First-principles data

revTPSS gives MgSe2 in I4/mcm (remark: doubtful: the gap is so narrow that the bands may be crossed or inverted) a calculated bandgap of 0.03 eV.
DD-r2SCANH gives SrAl2O4 in Pnma (at 10 GPa) a calculated bandgap of 7.87 eV. In experiments on SrAl2O4 (P21) at ambient pressure, the optical gap is 6.5 eV (onset of fundamental absorption in VUV spectra).
BLYP predicts that Ir2CoNi in C2/m has a calculated bandgap of 0.00 eV.
HISS+SOC predicts that orthorhombic Sc4As3Te in Cmmm has a calculated bandgap of 0.00 eV.
HSE12s+SOC predicts that trigonal In7SnPb in P312 has a calculated bandgap of 0.00 eV.
GLLB-SC predicts that triclinic MgZn2In2Se6 in P1 (+1% isotropic strain within the (100) plane) has a calculated bandgap of 2.15 eV.
HISS gives tetragonal AgSn4 in I4/mmm a calculated bandgap of 0.00 eV.
DFT (PBEsol) gives rhombohedral ZnGeO3 in R32 (in the ZnSnO3 lattice) a calculated bandgap of 0.71 eV.
HSE06 hybrid DFT gives cubic W3Ta in Pm-3n a calculated bandgap of 0.00 eV.
MS1 gives zinc-blende HgSe in F-43m (-2% biaxial strain in the (111) plane) a calculated bandgap of 0.00 eV. In experiments on unstrained HgSe (F-43m), the band gap is 0.0 eV (zero-gap material).
r2SCAN meta-GGA gives trigonal Ba2ZnF6 in P-3m1 ([0001] axis strained uniaxially by +0.75%) a calculated bandgap of 6.72 eV.
MGGAC gives orthorhombic Be2SnZn2Se5 in Imm2 a calculated bandgap of 0.71 eV.
HSE06 hybrid DFT predicts that B1 SrO has a calculated bandgap of 4.77 eV. Experiment gives SrO (Fm-3m) a band gap of 5.8 eV.
B3PW91 gives monoclinic Mg2HfTiN4 in P2/m a calculated bandgap of 1.97 eV.
HSE06 hybrid DFT predicts that orthorhombic CaMgO2 in Pmmn has a calculated bandgap of 5.94 eV.
HSE06 hybrid DFT predicts that rhombohedral MgSnBr6 in R-3 (-1.5% isotropic strain within the (0001) plane) has a calculated bandgap of 2.32 eV.
r2SCANh gives monoclinic Pb2Sn2Te3Se in Cm a calculated bandgap of 0.83 eV.
r2SCAN+D3(BJ) gives orthorhombic MgCd5HfO8 in Immm a calculated bandgap of 1.00 eV.
evGW0@PBEsol gives triclinic TlInBr2Cl in P1 a calculated bandgap of 2.53 eV.
DFT (PBEsol) gives rhombohedral AgCuAl4 in R-3m (in the RuCuAl4 lattice) a calculated bandgap of 0.00 eV.
evGW@r2SCAN gives monoclinic Ga2Al2B2Sb3P3 in C2 a calculated bandgap of 1.08 eV.
HSE06 hybrid DFT gives Sc2Sn in I4/mmm a calculated bandgap of 0.00 eV.
DFT (PBEsol) gives B3 MgTe a calculated bandgap of 2.35 eV. In experiments on it, the band gap is 3.4 eV (zincblende, direct, low temperature).
GW (G₀W₀@r2SCAN) gives monoclinic SnGe2Se6 in C2/c a calculated bandgap of 2.34 eV.